Calculated properties

the strontium copper oxide SrCu₆O₄ (space group Pbcn, No. 60) was studied in r2SCAN+U, where its density equals 5.43 g/cc and its energy above the convex hull of competing phases equals 46 meV atom⁻¹.
Within DFT-PBEsol, Ir₂HfGa intermetallic (space group I4/mmm, No. 139) is found to have a net magnetic moment μ of 0.0 μB/atom.
The (101) surface plane of silver zinc indium selenide AgZn₂InSe₄ (space group I-4, No. 82) was studied in r2SCAN+rVV10, where its surface energy equals 0.7 J/m².
ZnHf2Zr3Ta2O16 (space group P1) was studied in DFT (r2SCAN), where its incompressibility equals 204 GPa.
In experiments on AlSb (sphalerite, F-43m), the thermal conductivity is 60 W/(m K) (300 K). Within Boltzmann equation in r2SCAN+rVV10, wurtzite aluminium antimonide (temperature: 300) is found to have a directionally averaged lattice thermal conductivity κL at 300 K from the r2SCAN phonon BTE of 45.65 W/m·K, a smallest principal value of the lattice thermal conductivity tensor at 300 K from the Boltzmann transport equation with r²SCAN of 44.30 W/m·K, a lattice thermal conductivity anisotropy ratio κ_max/κ_min at 300 K (BTE, r2SCAN) of 1.05, a mode-averaged phonon linewidth normalized by frequency at 300 K in r2SCAN with van der Waals corrections of 0.2 % and a coherence fraction κC/(κP + κC) at 300 K from r2SCAN BTE calculations of 0.04 %.
Within DFT (r2SCAN), the (010) surface of NaAl4Mo3Re4O27 (space group Pmc21) is found to have a WF of 6.0 eV.
Within r2SCAN+D4, AsBr₂Hf₄N₄ (space group R-3m, No. 166) is found to have a volume of 17 Å3/atom.
Within r2SCAN+U, with PBEsol+U's ε∞, the praseodymium ruthenium oxide PrRuO₄ (space group P2₁/c, No. 14) is found to have a maximum zone-center phonon frequency with LO-TO splitting of 768 cm⁻¹ and a maximum refractive index n over all polarization directions of 3.23.
Within DFT (r2SCAN), the (10-1) surface of NaTaNb2O5F6 (space group C2/c) is found to have a surface energy of 0.5 J/m².
Within DFT (r2SCAN), FePd4 (space group I4/m) is found to have a formation enthalpy of -0.1 eV/atom.
SSeZn₂ (space group P-4m2, No. 115) (temperature: 300) was studied in Boltzmann equation in PET-MAD, on a structure that the potential relaxed and DFT didn't, where its relative coherence contribution to the lattice thermal conductivity at 300 K (BTE, machine-learned potential) equals 0.33 %, its relative contribution of four-phonon processes to the scattering of heat-carrying modes at 300 K, from the Boltzmann transport equation with a machine-learned potential equals 13.0 %, its Λ50 at 300 K (phonon BTE, MLIP) equals 328.4 nm, its lattice contribution to the a-axis thermal conductivity at 300 K (MLFF + BTE) equals 21.10 W/m·K, its lattice thermal conductivity along the b axis at 300 K from the Boltzmann transport equation with a machine-learning potential equals 21.10 W/m·K and its MLIP-based BTE lattice thermal conductivity along c at 300 K equals 20.43 W/m·K.
MnCo₃ intermetallic (space group I4/mmm, No. 139) was studied in DFT (r2SCAN), where its DOS at EF equals 0.746 per eV per atom.
Experimentally, SnTe (Fm-3m) has a shear modulus of 20.8 GPa (isotropic average of measured elastic constants) and a Young's modulus of 51.2 GPa (ultrasonic pulse echo). tin monotelluride (space group Pnma, No. 62) was studied in r2SCAN+rVV10, where its modulus of rigidity equals 16 GPa and its elastic modulus (E) equals 39 GPa.
Within r2SCAN+rVV10, INbO₂ (space group Ama2, No. 40) is found to have a formation enthalpy of -2.2 eV/atom.
the cesium potassium indium antimonide CsKIn₂Sb₈ (space group P2, No. 3) (temperature: 600, carriers: electrons, doping: 19) was studied in DFT (r2SCAN), where its AMSET-calculated n-type mobility at 600 K along the axis with the second-highest mobility equals 15 cm²/(V s), its relative contribution of polar optical phonons to electron scattering in the pure crystal at 600 K equals 87 %, its intrinsic electron–polar-phonon scattering rate at 600 K equals 100.1 per ps, its μn from AMSET at 600 K and 10¹⁹ electrons/cm³ equals 15 cm²/(V s), its σ (AMSET, ne = 10¹⁹ cm⁻³, T = 600 K) equals 24 S/cm and its deformation potential constant E1 for electrons equals 1.7 eV.
Within DFT (r2SCAN), the zirconium niobium nitride Zr₅NbN₆ (space group C2/m, No. 12) is found to have a density of 7.40 g/cc, an energy above the convex hull of competing phases of 44 meV atom⁻¹, a cohesion energy of 7.10 eV/atom and a DOS at EF of 0.33 per eV per atom.
the As₂Ge₂Si (201) surface (space group C2/m, No. 12) was studied in DFT (r2SCAN), where its WF equals 5.1 eV.
Within DFT (r2SCAN), TaW₂ intermetallic (space group P4₂/mmc, No. 131) is found to have a density of 18.11 g/cc, a cohesion energy of 7.91 eV/atom and a DOS at EF of 0.739 per eV per atom.
Within r2SCAN+D4, the (0001) surface plane of W₆Mo intermetallic (space group R-3m, No. 166) is found to have a surface energy of 4.0 J/m².
Within DFT (r2SCAN), Al₃Ba₂Ga₃O₁₂Sr₂Te (space group P23, No. 195) is found to have an incompressibility of 82 GPa.
GeO₆Pb₂ (space group P321, No. 150) was studied in DFT (r2SCAN), where its incompressibility equals 161 GPa.
the Ir₄OsPtSb₆Ta₃Y₃ (001) surface (space group Pmm2, No. 25) was studied in DFT (r2SCAN) (remark: may be polar), where its surface energy equals 1.2 J/m².
Within rev-vdW-DF2, Ag2Br (space group Cmcm) is found to have a density of 7.11 g/cc, an energy above the convex hull of competing phases of 59 meV atom⁻¹ and a DOS at EF of 0.12 per eV per atom.
Measurements on InGaP2 (phase not stated) find a band gap of 1.86 eV (lattice-matched to GaAs; varies with ordering). Within hybrid DFT (HSE06), the indium gallium phosphide InGaP₂ (space group R3m, No. 160) is found to have a theoretical band gap of 1.6 eV.
Within DFT (r2SCAN), the barium rhenium nitride BaRe₃N₆ (space group P-62m, No. 189) is found to have a volume of 14 Å3/atom.
Within r2SCAN+rVV10, Cl₂NiPtS₂ (space group P2/m, No. 10) is found to have a mean free path above which phonons carry half of the heat at 300 K (Boltzmann transport, r²SCAN) of 65.5 nm and a r2SCAN BTE 4ph share of heat-carrying phonon scattering at T = 300 K of 7.1 %.
Within hybrid DFT (HSE06), Be₇N₆Si (space group Pmm2, No. 25) (temperature: 300) is found to have a phonon thermal conductivity along c at 300 K from Boltzmann transport calculations with the HSE06 hybrid functional of 40.13 W/m·K.
Within DFT (r2SCAN), the zirconium tin oxide ZrSn₂O₆ (space group Pnnm, No. 58) (temperature: 300) is found to have a c-axis lattice thermal conductivity at 300 K from the Boltzmann transport equation with r2SCAN of 37.56 W/m·K.
rock-salt gallium monotelluride was studied in r2SCAN+rVV10, where its ωp,a equals 7.77 eV, its b-axis plasma energy ħω_p equals 7.77 eV, its c-axis plasma frequency equals 7.77 eV and its max. eigenvalue of the ωp tensor equals 7.77 eV.
The (113) surface plane of lithium nickel rhodium antimonide LiNiRhSb (space group P4/nmm, No. 129) (no spin) was studied in DFT (r2SCAN), where its WF equals 4.0 eV.
Within DFT (r2SCAN), MgZnAsI (space group R-3m) is found to have a modulus of rigidity of 13 GPa and an elastic modulus (E) of 33 GPa.
beryllium telluride (space group P6₃mc, No. 186) was studied in DFT (r2SCAN), where its modulus of rigidity equals 43 GPa and its elastic modulus (E) equals 103 GPa.